1. La2Ag3Si (space group Pmm2), in the La2Pt3Si lattice: AM05 DOS within ~0.2 eV of EF 0.712 states/eV per atom
2. trinickel silicide (Ni3Si) (space group Pm-3m), [110] axis strained by +2%, remaining dimensions unchanged: r²SCAN DOS within ~0.2 eV of EF 0.561 states/eV per atom, average electron speed at the Fermi level 1.561 10⁵ m/s, strain energy per atom 5.061 meV atom⁻¹, uniaxial normal stress (compression negative) 7.546 GPa
3. InAlAsP (space group Pmmn): WC (remark: doubtful: the cells may differ in a second way, such as a distortion that only some of them made, so their differences needn't come from the stated change) DOS within ~0.2 eV of EF 0.480 states/eV per atom
4. Ga2Al3N3P2 (space group R3m), at 7.5 GPa: HSE06 DOS within ~0.2 eV of EF 0.043 states/eV per atom
5. Zr4Al (space group I4/m): r²SCAN DOS within ~0.2 eV of EF 1.188 states/eV per atom, Drude ħω_p (rms average over x, y and z) 3.530 eV, in-plane Drude plasma frequency 3.391 eV, unscreened plasma frequency along c 3.792 eV, direction-averaged ρλ 12.64 10⁻¹⁶ Ω m², basal-plane resistivity scaling figure of merit (ρ0λ) 13.83 10⁻¹⁶ Ω m²
6. MoTi3CN (space group Amm2): SOGGA DOS within ~0.2 eV of EF 0.552 states/eV per atom
7. AlB2-type chromium diboride: HISS DOS within ~0.2 eV of EF 0.160 states/eV per atom, DOS spin polarization near EF 2.52 %, largest atomic spin magnetic moment 2.573 μ_B [experiment: ordered moment = 0.5 μB (for Cr, in a cycloidal order, by neutron scattering, on a very thin sample)]
8. La2PdCuAl4 (space group Amm2): GGA-PBEsol DOS within ~0.2 eV of EF 0.436 states/eV per atom, G_VRH 38.22 GPa, Young's modulus (Voigt–Reuss–Hill average) 98.84 GPa, Poisson's ratio (Voigt–Reuss–Hill average) 0.293, longitudinal sound speed in the polycrystalline material 4.803 km s⁻¹, speed of sound (shear waves, polycrystal) 2.599 km s⁻¹
9. YNi4In (space group F-43m): HSE12 DOS within ~0.2 eV of EF 0.441 states/eV per atom
10. InSbO2 (space group R-3m): GGA-PBEsol DOS within ~0.2 eV of EF 0.159 states/eV per atom, average electron speed at the Fermi level 12.07 10⁵ m/s
11. Pt3Au2Cu (space group P-3m1), [1-100] axis strained by -1.5%, remaining dimensions unchanged: LDA DOS within ~0.2 eV of EF 0.538 states/eV per atom
12. Sr2SnPbSi (space group Pm): r²SCAN DOS within ~0.2 eV of EF 0.343 states/eV per atom
13. CaSi3Ge (space group Fmm2): r²SCAN (remark: doubtful: it relaxed to a cell whose proportions differ from the given one's by over 8%) DOS within ~0.2 eV of EF 0.316 states/eV per atom, Drude ħω_p (rms average over x, y and z) 6.678 eV, direction-averaged ρλ 12.79 10⁻¹⁶ Ω m²
14. L21 ZrNi2Ga: rev-vdW-DF2 DOS within ~0.2 eV of EF 0.799 states/eV per atom, average electron speed at the Fermi level 3.256 10⁵ m/s
15. Hf4GeC2P (space group P-6m2): r²SCAN DOS within ~0.2 eV of EF 0.288 states/eV per atom
16. La2YSc (space group Pmmm): GGA-PBEsol (remark: doubtful: it relaxed to a cell whose proportions differ from the given one's by over 8%) DOS within ~0.2 eV of EF 1.196 states/eV per atom, average electron speed at the Fermi level 3.086 10⁵ m/s, G_VRH 22.23 GPa, Young's modulus (Voigt–Reuss–Hill average) 55.54 GPa, Drude ħω_p (rms average over x, y and z) 3.975 eV, direction-averaged ρλ 13.61 10⁻¹⁶ Ω m²
17. Re3Se4Te2 (space group P-3m1): LDA DOS within ~0.2 eV of EF 1.218 states/eV per atom
18. ordered Mn2Ga0.5Al0.5 (space group Cmmm), -3.6% equibiaxial strain in (001), other strain components zero: r²SCAN DOS within ~0.2 eV of EF 0.895 states/eV per atom, strain energy per atom 55.64 meV atom⁻¹, mean in-plane stress (negative in compression) -24.26 GPa
19. Fe4ZrSi3 (space group P4/mmm): r2SCAN-L DOS within ~0.2 eV of EF 0.374 states/eV per atom
20. Al2In2PAs3 (space group C2/m): LDA DOS within ~0.2 eV of EF 0.427 states/eV per atom
21. TaZr2CN2 (space group I4mm): r²SCAN DOS within ~0.2 eV of EF 0.280 states/eV per atom, Drude ħω_p (rms average over x, y and z) 6.652 eV, in-plane Drude plasma frequency 7.728 eV, unscreened plasma frequency along c 3.648 eV, direction-averaged ρλ 9.620 10⁻¹⁶ Ω m², basal-plane resistivity scaling figure of merit (ρ0λ) 7.388 10⁻¹⁶ Ω m²
22. MoSnSSe3 (space group P3m1): GGA-PBEsol DOS within ~0.2 eV of EF 0.380 states/eV per atom
23. vanadium aluminium carbide MAX phase, +4.5% uniaxial strain parallel to [1-100]: SCAN+rVV10 DOS within ~0.2 eV of EF 0.566 states/eV per atom, strain energy per atom 22.14 meV atom⁻¹, uniaxial normal stress (compression negative) 12.37 GPa
24. TiPt2S2Se4 (space group P3m1): revTPSS DOS within ~0.2 eV of EF 0.232 states/eV per atom